Lattice constant c: theory against experiment

### Ag3O (P-31m)
| source | value | notes |
|---|---|---|
| r2SCAN meta-GGA | 4.969 Å | calculated |
| expt. | 4.95 Å | - |
| expt. | 4.951 Å | - |

### Cu2MnSnTe4 (I-42m)
| source | value | notes |
|---|---|---|
| DFT (PBEsol) | 12.15 Å | calculated |
| DFT (PBE) | 12.4 Å | calculated |
| expt. | 12.098 Å | tetragonal |

### BaMnPF (P4/nmm)
| source | value | notes |
|---|---|---|
| DFT (PBEsol) | 9.342 Å | calculated |
| r2SCAN meta-GGA | 9.46 Å | calculated |
| expt. | 9.504 Å | powder |

### Zn2GeO4 (R-3)
| source | value | notes |
|---|---|---|
| PBE0 | 9.545 Å | calculated |
| r2SCAN meta-GGA | 9.515 Å | calculated |
| HSE06 hybrid DFT | 9.552 Å | calculated |
| expt. | 9.46 Å | R-3 |

### Mn5Si3 (P63/mcm)
| source | value | notes |
|---|---|---|
| DFT (PBEsol) | 4.526 Å | calculated |
| r2SCAN meta-GGA | 4.527 Å | calculated |
| expt. | 4.802 Å | hexagonal D8_8 |
| expt. | 4.81 Å | D8_8 |
| expt. | 4.814 Å | Mn5Si3 type |

### cooperite (PtS)
| source | value | notes |
|---|---|---|
| DFT (PBE) | 6.108 Å | calculated |
| r2SCAN meta-GGA | 6.111 Å | calculated |
| HSE06 hybrid DFT | 6.056 Å | calculated |
| expt. | 6.12 Å | cooperite |

### CePd2Ge2 (I4/mmm)
| source | value | notes |
|---|---|---|
| DFT (PBEsol) | 10.15 Å | calculated |
| expt. | 10.051 Å | ThCr2Si2-type tetragonal, powder XRD |
| expt. | 10.055 Å | CeAl2Ga2 type |
| expt. | 10.042 Å | ThCr2Si2-type tetragonal, x-ray powder diffraction |

### LuCoGa5 (P4/mmm)
| source | value | notes |
|---|---|---|
| DFT (PBEsol) | 6.65 Å | calculated |
| DFT (PBE) | 6.752 Å | calculated |
| r2SCAN meta-GGA | 6.668 Å | calculated |
| expt. | 6.708 Å | HoCoGa5 type |
| expt. | 6.718 Å | HoCoGa5-type tetragonal, single crystal |

### CsNO2 (P3121)
| source | value | notes |
|---|---|---|
| r2SCAN meta-GGA | 7.898 Å | calculated |
| expt. | 7.83 Å | neutron powder diffraction |

### ThCu2Ge2 (I4/mmm)
| source | value | notes |
|---|---|---|
| r2SCAN meta-GGA | 10.02 Å | calculated |
| DFT (PBEsol) | 9.972 Å | calculated |
| expt. | 10.14 Å | ThCr2Si2 type |

### stannite-type Cu2HgSnSe4
| source | value | notes |
|---|---|---|
| r2SCAN meta-GGA | 11.48 Å | calculated |
| DFT (PBEsol) | 11.42 Å | calculated |
| DFT (PBE) | 11.62 Å | calculated |
| expt. | 11.418 Å | powder X-ray diffraction |
| expt. | 11.413 Å | tetragonal |
| expt. | 11.48 Å | tetragonal |

### Hf6PtAl2 (P-62m)
| source | value | notes |
|---|---|---|
| r2SCAN meta-GGA | 3.338 Å | calculated |
| expt. | 3.344 Å | polycrystal, X-ray powder diffraction |